{"formula": "hexagonal CdTe", "case": "(101̄0) surface, film thickness 16.1 Å", "xc": "PBE0@PBE", "EA [eV]": 3.74, "expt.": "CdTe (zinc blende, F-43m): electron affinity 4.3 eV"}
{"formula": "InGaN2", "sg": "P3m1", "case": "(11-20) surface, 5.0 Å film", "xc": "PBEsol", "EA [eV]": 4.71}
{"formula": "ordered Hf₀.₅Zr₀.₅S₂", "sg": "C2/m, monoclinic", "case": "freestanding sheet, 2 ML", "xc": "rev-vdW-DF2", "EA [eV]": 5.60}
{"formula": "GaAlWO6", "sg": "P-421m", "case": "(100) surface, 6.9 Å film", "xc": "PBE0@PBE", "EA [eV]": 4.78}
{"formula": "3R-S₂W", "case": "freestanding sheet, 1 monolayer", "xc": "PBE", "EA [eV]": 3.59}
{"formula": "hexagonal Rb₃Sb", "case": "(0001) surface, film thickness 16.7 Å", "xc": "PBEsol", "EA [eV]": 1.89, "expt.": "Rb3Sb (cubic): electron affinity 1.2 eV (p-type photocathode)"}
{"formula": "AsGa₃Sb₂", "sg": "Imm2, orthorhombic", "case": "(100) surface, film thickness 8.6 Å", "xc": "LDA", "EA [eV]": 4.08}
{"formula": "CdZnO2", "sg": "P3m1", "case": "(11-20) surface, 8.4 Å film", "xc": "PBEsol", "EA [eV]": 5.03}
{"formula": "rhombohedral GeSe", "case": "freestanding sheet, 1 monolayer", "xc": "rev-vdW-DF2", "remark": "doubtful", "EA [eV]": 3.98, "expt.": "GeSe (Pnma): electron affinity 4.27 eV (ionisation energy less the band gap)"}
{"formula": "GeSb2Se2Te2", "case": "sheet", "xc": "RPBE", "remark": "doubtful", "EA [eV]": 5.29}
{"formula": "CdMgSSe", "sg": "R3m, rhombohedral", "case": "(112̄0) surface, film thickness 8.3 Å", "xc": "PBEsol", "EA [eV]": 4.01}
{"formula": "MgCdZnTe3", "sg": "P3m1", "case": "(11-20) surface, 9.1 Å film", "xc": "PBEsol+D3", "EA [eV]": 3.74}
{"formula": "BaO₃Se", "sg": "P2₁/m, monoclinic", "case": "(010) surface, film thickness 11.3 Å", "xc": "HSE06@PBE", "EA [eV]": 2.21}
{"formula": "ordered Sb₂S₁.₅Te₁.₅", "sg": "C2/m, monoclinic", "case": "(010) surface, film thickness 8.2 Å", "xc": "LDA", "EA [eV]": 4.30}
{"formula": "F₄Sn", "sg": "I4/mmm, tetragonal", "case": "freestanding sheet, 2 ML", "xc": "LDA", "EA [eV]": 7.35}
{"formula": "wurtzite CdS", "case": "(101̄0) surface, film thickness 10.9 Å", "xc": "HSE06@PBE", "EA [eV]": 4.34, "expt.": "CdS (P63mc): electron affinity 4.8 eV (single crystal, photoemission)"}
{"formula": "alpha-cristobalite-like CO₂", "case": "(001) surface, film thickness 12.7 Å", "xc": "WC", "EA [eV]": 3.55}
{"formula": "brookite O₂Ti", "sg": "Pbca, orthorhombic", "case": "(010) surface, film thickness 9.3 Å", "xc": "PBE", "EA [eV]": 5.29, "expt.": "O2Ti (phase not stated): electron affinity 4 eV"}
{"formula": "MoSeTe", "sg": "P6₃mc, hexagonal", "case": "freestanding sheet, 1 monolayer", "xc": "LDA", "remark": "doubtful", "EA [eV]": 4.34}
{"formula": "AlLiO₂", "sg": "P4₁2₁2, tetragonal", "case": "(001) surface, film thickness 6.3 Å", "xc": "PBE", "EA [eV]": 2.58}
{"formula": "rock-salt SrTe", "sg": "Fm3̄m, cubic", "case": "(110) surface, film thickness 9.5 Å", "xc": "RPBE", "EA [eV]": 2.32, "expt.": "SrTe (Fm-3m): electron affinity 2.4 eV (temperature dependence of conductivity and thermionic emission)"}
{"formula": "PbSeSnTe", "sg": "R3m, rhombohedral", "case": "(112̄0) surface, film thickness 8.9 Å", "xc": "PBE", "EA [eV]": 3.80}
{"formula": "rock-salt NSc", "sg": "Fm3̄m, cubic", "case": "(001) surface, film thickness 4.5 Å", "xc": "PBE", "EA [eV]": 2.58}
{"formula": "PbGeS3", "case": "sheet", "xc": "PBEsol", "EA [eV]": 3.69}
{"formula": "ordered Hg₀.₅Zn₀.₅Se", "sg": "R3m, rhombohedral", "case": "(112̄0) surface, film thickness 8.5 Å", "xc": "PBE+D3(BJ)", "EA [eV]": 4.56}
{"formula": "SnGeSb4Te8", "sg": "C2/m", "case": "sheet, 2 layers", "xc": "LDA", "EA [eV]": 4.29}
{"formula": "InGaPSb", "sg": "P3m1", "case": "(11-20) surface, 6.3 Å film", "xc": "PBEsol", "EA [eV]": 4.47}
{"formula": "PtNiTe2", "sg": "R3m", "case": "(11-20) surface, 3.9 Å film", "xc": "LDA", "EA [eV]": 5.02}
{"formula": "2H-S₂Sn", "sg": "P3̄m1, trigonal", "case": "freestanding sheet, 3 ML", "xc": "r²SCAN", "EA [eV]": 5.20, "expt.": "S2Sn (P-3m1): electron affinity 4.2 eV"}
{"formula": "Mg₃P₂", "sg": "Pn3̄m, cubic", "case": "(111) surface, film thickness 7.0 Å", "xc": "PBE+D3", "EA [eV]": 2.49}
{"formula": "SnF2", "sg": "P41212", "case": "(001) surface, 10.6 Å film", "xc": "r²SCAN", "EA [eV]": 2.30}
{"formula": "alpha-SeSn", "sg": "Pnma, orthorhombic", "case": "freestanding sheet, 3 ML", "xc": "rVV10", "EA [eV]": 3.82, "expt.": "SeSn (orthorhombic (GeS-type, Pnma)): electron affinity 4.03 eV ((100) face, photoemission plus optical absorption)"}